{"formula": "cobalt triantimonide (CoSb₃)", "sg": "Im-3, No. 204", "xc": "PET-MAD, Reuss's bound at 300 K, on a structure that the potential relaxed and DFT didn't", "B0 [GPa]": 84, "expt.": "bulk modulus 82 GPa (skutterudite, 298 K, 95% dense)"}
{"formula": "indium phosphide (InP)", "xc": "optB88-vdW", "B0 [GPa]": 60, "expt.": "bulk modulus 71 GPa (from measured elastic constants)"}